Computed values

* Ni2Fe [#139]: LDA total magnetic moment per atom 1.17 μ_B/atom; vs experiment: Ni2Fe (alloy, Fm-3m): saturation moment per atom = 1.444 μB (2 K, SQUID)